AgPuBr4 in C2/m was studied in r2SCAN+rVV10, where its Pu–Br nearest-neighbor distance equals 2.83 Å and its Ag–Br nearest-neighbor distance equals 2.86 Å.
LaPaTe4 in P2_1/m was studied in r2SCAN+rVV10, where its net magnetic moment μ equals 0.0 μB per atom.
Tl2CuAsO4 in P2_1/c was studied in r2SCAN, where its average atomic basin volume of thallium from Bader analysis equals 28.6 Å^3, its average atomic basin volume of copper from Bader analysis equals 13.9 Å^3, its average atomic basin volume of arsenic from Bader analysis equals 7.8 Å^3 and its average atomic basin volume of oxygen from Bader analysis equals 14.9 Å^3.
Within r2SCAN+rVV10 shifted to the HSE06 gap, Hg3SnTe2F6 in C2/m is found to have a refractive index at 589 nm for light polarized at 32° to a of 2.31, a refractive index nb at 589 nm of 2.53 and a refractive index at 589 nm at 43° to the c axis of 2.64.
Within r2SCAN, Ra3TiO5 in I4/mcm is found to have an electron eff. mass (ab plane) of 1.1 m_0 and a me* along c of 1.4 m_0.
Within HSE06, C14H11NO2 in P-1 is found to have a computed minimum direct band gap of 3.50 eV and a computed E_gap with SO coupling of 3.43 eV.
Within r2SCAN, LiSrP3O9 in P-1 is found to have a mean atomic volume of 12 Å^3/atom. Measurements on LiSrP3O9 (P-1) find a volume of 12.39 Å³/atom (296 K, diffraction).
Within r2SCAN, TiVB3 in Cmcm is found to have an elastic stiffness constant C11 of 494 GPa, an elastic stiffness constant C12 of 119 GPa, an elastic stiffness constant C13 of 124 GPa, an elastic stiffness constant C22 of 683 GPa, an elastic stiffness constant C23 of 66.1 GPa and an elastic stiffness constant C33 of 668 GPa.
Zr5Ir6In in Immm was studied in r2SCAN, where its interband contribution to ε2 at 3 eV equals 18 and its interband contribution to ε2 at 5 eV equals 13.
SrMnNpO5 in P-1 was studied in r2SCAN+U shifted to the HSE06 gap, where its refractive index at 589 nm at 22° to the c axis equals 2.18, its refractive index at 589 nm for light polarized at 41° to a equals 2.37 and its n(589 nm) at 10° from the b axis equals 2.43.
TaOBrCl2 in C2/m was studied in r2SCAN with spin–orbit coupling, where its r²SCAN bandgap including SOC equals 2.96 eV.
Cu2(SeO3)2·H2O in P2_1/c was studied in r2SCAN, where its saturation magnetization equals 0.076 T.
Within r2SCAN+rVV10, Li3Ba2HgSb4 in P-4m2 is found to have a ħω_p of 4.34 eV, a root-mean-square Fermi velocity of 15.0 ×10⁵ m/s, an electrical resistivity times electron MFP of 39.1 ×10⁻¹⁶ Ω m², a lowest free-carrier plasma energy of 0.24 eV, a maximum plasma energy ħω_p of 5.32 eV and an electrical resistivity times electron mean free path (ρ·λ) for transport along the best axis of 26.1 ×10⁻¹⁶ Ω m².
Within r2SCAN+rVV10, Ba2GeSe4 in Ama2 is found to have an E_f of -1.6 eV per atom.
Within r2SCAN, the 119Sn Mössbauer parameters of Ca2Pd3PtSn4 in P-4m2 is found to have an average Mössbauer isomer shift (IS) referenced to CaSnO3 or SnO2 of 1.77 mm/s.
Within r2SCAN, Ba2CaPt4Ga3 in P-4m2 is found to have a Ga 4p orbital occupancy per atom of 2.4 and an occupied Ga 4p band center relative to the Fermi level of -3.03 eV.
Within r2SCAN, D023 Cu3Zn is found to have an absorption cross section per unit volume of a small sphere in water from 400 to 700 nm of 29 μm²/μm³ and an absorption cross section per unit volume of a small sphere in water from 700 to 1350 nm of 0.62 μm²/μm³.
Within r2SCAN+rVV10, Ti3Te4 in P63/m is found to have a Ti 3d orbital occupancy per atom of 3.0, an occupied Ti 3d band center relative to the Fermi level of -1.99 eV, a Te 5s orbital occupancy per atom of 1.8, an occupied Te 5s band center relative to the Fermi level of -11.78 eV, a Te 5p orbital occupancy per atom of 4.4 and an occupied Te 5p band center relative to the Fermi level of -3.46 eV.
YPaN2Te in I4mm was studied in r2SCAN, where its VB1–VB2 splitting equals 0.00 eV.
Within HSE06, NaLuRuH6 in F-43m is found to have a computed minimum direct band gap of 4.09 eV and a computed E_gap with SO coupling of 4.00 eV.
KPdPu2Se4 in Cmcm was studied in r2SCAN+rVV10, where its occupied Pu 5f band center relative to the Fermi level equals -0.99 eV, its Se 4p orbital occupancy per atom equals 4.5 and its occupied Se 4p band center relative to the Fermi level equals -2.96 eV.
Within r2SCAN, Ca2Pt4CuAs3 in P-4m2 is found to have an average interband ε₂ between 800 and 2500 nm of 20.
NiRuIr2 in P4/mmm was studied in r2SCAN, where its ħω_p equals 7.32 eV, its root-mean-square Fermi velocity equals 4.72 ×10⁵ m/s, its electrical resistivity times electron MFP equals 4.95 ×10⁻¹⁶ Ω m², its lowest free-carrier plasma energy equals 6.51 eV, its maximum plasma energy ħω_p equals 7.70 eV and its electrical resistivity times electron mean free path (ρ·λ) for transport along the best axis equals 4.45 ×10⁻¹⁶ Ω m².
AgGeTaO5 in C2/c was studied in r2SCAN shifted to the HSE06 gap, where its RI (589 nm, ⊥ bc plane) equals 1.99, its refractive index nb at 589 nm equals 2.01 and its refractive index at 589 nm for light polarized along c equals 2.07.
Within HSE06, K2HgUCl6 in R3 is found to have a maximum absolute local magnetic moment on U (atomic-sphere integration) of 1.87 μ_B.
Hf2Co2Zn3 in C2/m was studied in r2SCAN, where its ρλ along the worst axis equals 29.1 ×10⁻¹⁶ Ω m².
Li3Ca3Bi2Sb in P-62m was studied in r2SCAN shifted to the HSE06 gap with spin–orbit coupling, where its RI at 589 nm (polarization ⊥ c) equals 4.61 and its refractive index at 589 nm for light polarized along c equals 3.65.
Within r2SCAN+rVV10, Rb4PdAs2S8 in P-1 is found to have an E_f of -0.9 eV per atom.
DyAuSn in P6_3mc was studied in r2SCAN, where its average interband ε₂ between 800 and 2500 nm equals 12.
BaPu(AsO4)2 in C2/m was studied in HSE06, where its computed minimum direct band gap equals 3.36 eV.
CaHfRh4Si4 in P4/mmm was studied in r2SCAN, where its interband contribution to ε2 at 3 eV equals 12 and its interband contribution to ε2 at 5 eV equals 7.5.
Within r2SCAN+rVV10 shifted to the HSE06 gap, PrAsTe in Pnma (remark: 4f levels left out) is found to have a computed absorption onset relative to the band gap of 0.06 eV, an optical absorption edge at 10 μm⁻¹ (direct transitions only) of 1.64 eV, an optical absorption coefficient for vertical transitions at a wavelength of 589 nm of 26 per μm and an ideal solar cell efficiency for a 0.5 μm thick absorber with direct absorption only of 11.5 %.